{"compound": "LiMnSb", "space_group": "F-43m", "method": "r2SCAN+rVV10", "volume [Å³ per atom]": 21.3}
{"compound": "BaSiO2Cl2", "space_group": "P6_3/mmc", "method": "r2SCAN+rVV10", "volume [Å³ per atom]": 24.6}
{"compound": "NaCuMnTe2", "space_group": "P6_3/mmc", "method": "r2SCAN", "density [g/cm³]": 5.14, "cohesive energy [eV/atom]": 3.15, "states at Fermi level [per eV per atom]": 0.00}
{"compound": "Bi2NiGaO6", "space_group": "P4mm", "method": "r2SCAN+U", "volume [Å³ per atom]": 12.4}
{"compound": "Y6NiSi2", "space_group": "P-62m", "method": "r2SCAN", "density [g/cm³]": 4.80, "energy above competing phases [meV/atom]": 73, "cohesive energy [eV/atom]": 4.78, "states at Fermi level [per eV per atom]": 0.82}
{"compound": "CsCu2Cl3", "space_group": "Cmcm", "method": "r2SCAN+rVV10", "density [g/cm³]": 4.15, "cohesive energy [eV/atom]": 3.37}
{"compound": "Pb2ZnTeO6", "space_group": "R3", "method": "r2SCANh", "formation energy [eV per atom]": -1.29}
{"compound": "Ce3Fe2O9", "space_group": "P4/mmm", "method": "r2SCAN", "magnetic moment [μB per atom]": 0.00}
{"compound": "FeCrO3", "space_group": "R3c", "method": "r2SCAN", "magnetic moment [μB per atom]": 0.00}
{"compound": "YMn2CP", "space_group": "Cmcm", "method": "r2SCAN", "volume [Å³ per atom]": 14.0}
{"compound": "RhIr2Te3Cl3", "space_group": "Cmc2_1", "method": "r2SCAN+D4", "magnetic moment [μB per atom]": 0.00}
{"compound": "CaBe2N2", "space_group": "I4/mcm", "method": "HSE06", "calculated least direct gap [eV]": 3.83}
{"compound": "TmBi2O4I", "space_group": "P4/mmm", "method": "r2SCAN+rVV10", "formation energy [eV per atom]": -2.17}
{"compound": "TlReO4", "space_group": "I4_1/amd", "method": "HSE06", "calculated least direct gap [eV]": 4.29}
{"compound": "Li2Ti3O6", "space_group": "C2/m", "method": "r2SCAN", "remark": "the magnetic order is undecided", "magnetic moment [μB per atom]": 0.00}
{"compound": "CuSiB6", "space_group": "Aea2", "method": "HSEsol", "energy above competing phases [meV/atom]": 33}
{"compound": "USi", "space_group": "Pnma", "method": "r2SCAN", "volume [Å³ per atom]": 22.1}
{"compound": "NaCuCl2", "space_group": "R-3m", "method": "r2SCAN+rVV10", "formation energy [eV per atom]": -1.29}
{"compound": "K2Ca3Cu2O4(CO3)2", "space_group": "Cmce", "method": "r2SCAN", "density [g/cm³]": 3.64, "energy above competing phases [meV/atom]": 13, "cohesive energy [eV/atom]": 5.22}
{"compound": "MnF3", "space_group": "R-3m", "method": "r2SCAN+U", "magnetic moment [μB per atom]": 0.00}
{"compound": "CaPbF6", "space_group": "R-3", "method": "r2SCAN+rVV10", "volume [Å³ per atom]": 12.2}
{"compound": "CdMnCrO4", "space_group": "P4_122", "method": "r2SCAN+U", "largest atomic moment [μB]": 3.38, "magnetisation [T]": 0.00, "lead of parallel spins over the best other order [meV per magnetic atom]": -13}
{"compound": "trigonal Cs3Bi2Cl9", "method": "HSE06", "calculated least direct gap [eV]": 3.93, "experiment": "Cs3Bi2Cl9 (Pnma): smallest direct gap = 4.42 eV (295 K, continuum onset)"}
{"compound": "CsAuTeO5", "space_group": "C2/m", "method": "r2SCAN", "density [g/cm³]": 3.95, "cohesive energy [eV/atom]": 3.59}